{"compound": "Sc3InN4", "space_group": "Pmmm", "method": "LDA (VWN)", "theoretical energy band gap [eV]": 0.59}
{"compound": "WMoSe4", "space_group": "P-6m2", "system": "+2.4% (0001) biaxial strain", "method": "DFT-HSE06", "theoretical energy band gap [eV]": 1.13, "measured": "Mo0.5W0.5Se2 (monolayer, P63/mmc): optical gap = 1.57 eV (monolayer, 300 K, photoluminescence)"}
{"compound": "Rb2AuInI6", "space_group": "P4/mmm", "system": "constrained to the Cs2AuInI6 lattice", "method": "DFT (LDA)", "theoretical energy band gap [eV]": 0.00}
{"compound": "SnSi3", "space_group": "Fmm2", "method": "DFT-PBEsol", "remark": "doubtful: the gap is so narrow that the bands may be crossed or inverted", "theoretical energy band gap [eV]": 0.03}
{"compound": "orthorhombic SiS2", "system": "-2.25% [010] uniaxial strain", "method": "DFT-HSE06", "theoretical energy band gap [eV]": 3.73}
{"compound": "Pb2SnHfO6", "space_group": "R3m", "system": "-4.5% uniaxial strain along [11-20]", "method": "HSE06@PBE", "remark": "doubtful: the step to a band edge, which was taken from another method's bands, may not hold here", "theoretical energy band gap [eV]": 4.34}
{"compound": "HfZrO4", "space_group": "P-4m2", "method": "DFT-PBE", "theoretical energy band gap [eV]": 4.34}
{"compound": "LiSrGaP2", "space_group": "I-4m2", "system": "-1% [110] uniaxial strain", "method": "GW (G₀W₀@PBE)", "theoretical energy band gap [eV]": 1.28}
{"compound": "NaScZr2O6", "space_group": "Pmm2", "method": "DFT-r2SCAN", "theoretical energy band gap [eV]": 3.48}
{"compound": "Mo4S7Se", "space_group": "Cm", "system": "+1% [010] uniaxial strain", "method": "DFT-PBEsol", "theoretical energy band gap [eV]": 0.75}
{"compound": "GeO", "space_group": "Pnma", "method": "rSCAN", "theoretical energy band gap [eV]": 1.61}
{"compound": "Ti4HgPbC2", "space_group": "P-6m2", "system": "-1% (11-20) biaxial strain", "method": "revPBE", "theoretical energy band gap [eV]": 0.00}